Calculated properties

Experimentally, unstrained KTaO3 (Pm-3m) has a volume of 12.69 Å³/atom (298 K, diffraction). According to PET-OMat-S (machine-learned potential), KTaO3 in Pm-3m (-1% biaxial strain in the (001) plane) has a V/N of 12.8 Å³ per atom.
At the CHGNet 0.3.0+D3(BJ) (machine-learned potential) level, InAlN2 in P3m1 ((0001)-plane biaxial strain: +1.6%, cell clamped out of plane) shows a minimum optical phonon frequency ω_min at the Γ point (imaginary modes negative) of 123.8 cm^-1.